orthorhombic ordered W0.75Mo0.25Si2 (#65) was studied in DFT-PBE, where its average DOS within approximately ±0.4 eV of the Fermi level equals 0.135 states/eV per atom.
Within DFT-PBE, the (001) tetragonal Mg2ZnO3 surface (#139) (thickness t = 19.0 Å) (remark: doubtful: it includes the strain energy of another functional's geometry) is found to have an E_surf of 0.8 J/m^2.
Within DFT-PBE, zirconium replacing tantalum (ZrTa) in rhombohedral TiTaSi2 (#166) (14.3% Zr-doped) is found to have an average DOS within approximately ±0.4 eV of the Fermi level of 0.536 states/eV per atom.
the (10-10) rhombohedral TaAl surface (#166) (thickness t = 4.2 Å) was studied in DFT-PBE, where its E_surf equals 1.8 J/m^2.
orthorhombic Pb2ZrTiO6 (#38) was studied in DFT (LDA), where its calculated minimum direct band gap equals 2.183 eV.
rock-salt InN was studied in DFT-PBE, where its formation energy per atom equals 0.2 eV per atom. Experiment gives InN (P63mc) a formation enthalpy of -4.8 kcal/mol (298 K).
Within AM05, a neutral Cu-on-In antisite in chalcopyrite CuInSe2 (I-42d) (32-atom cell) is found to have a largest atomic spin magnetic moment of 0.001 Bohr magnetons.
Within PET-OMAD-S (machine-learned potential), lead replacing antimony (PbSb) (site 2 of 2) in trigonal GeBi2Sb2Te7 (#156) (sublattice concentration 1/6) (remark: doubtful: it includes the strain energy of another functional's geometry) is found to have a ΔE_sub of -0.4 eV.
Within PET-OMAD-S (machine-learned potential), orthorhombic YNb5VSn6 (#35) is found to have an aggregate shear-wave velocity V_S of 2.963 km s⁻¹ and a θ_D^el of 358.6 K.
Within DFT-PBEsol, rhombohedral Sc2InGaO6 (#146) is found to have a m_e* of 0.46 m₀.
Within rigid-ion Morse (force field), cubic CaTiO3 (#221) is found to have a cell volume per atom of 11 Å³ per atom. Experiment gives CaTiO3 (Pnma) a volume of 11.17 Å³/atom (diffraction).
In5P4Sb (R3m) was studied in DFT-PBEsol, where its lowest optical phonon frequency at Γ (imaginary shown as negative) equals 27.16 cm-1.
The (100) surface of PtNiAlAs (Pmn21) (3.7 Å film) was studied in DFT-PBE, where its average nearest-neighbor distance ⟨d_NN⟩ equals 2.430 Å, its slab thickness between the outermost nuclei equals 2.744 Å and its shortest interatomic distance equals 2.424 Å.
Within PBE+D3(BJ), a sheet of Ga2TeSe (P-3m1) (3 layers) is found to have an energy of cleavage of 0.3 J/m^2.
A slab cut parallel to the (001) plane of SiO2 (ca. 7 Å thick) was studied in DFT-PBE, where its a-axis lattice constant equals 5.092 Å, its lattice parameter b equals 5.092 Å, its average nearest-neighbor distance ⟨d_NN⟩ equals 1.586 Å and its thickness between the outermost atoms equals 6.262 Å.
Within DFT-PBEsol, fluorine replacing oxygen (FO) in pyrite-type HAlO2 (sublattice concentration 1/16) is found to have a total spin magnetic moment of the cell of 0.969 Bohr magnetons and a largest atomic spin magnetic moment of 0.118 Bohr magnetons.